{"compound": "trigonal HfSnS4", "space_group": "P-3m1, No. 164", "method": "r²SCAN+rVV10", "atomic volume [Å3/atom]": 22.7}
{"compound": "monoclinic gold monoselenide", "space_group": "C2/m, No. 12", "measured": "volume = 23.02 Å³/atom (diffraction)", "method": "r²SCAN+D4", "atomic volume [Å3/atom]": 24.0}
{"compound": "inverse perovskite La3InO", "method": "r²SCAN", "atomic volume [Å3/atom]": 26.3}
{"compound": "SrLa2S2F4", "space_group": "I4/mmm", "method": "r²SCAN", "atomic volume [Å3/atom]": 18.1}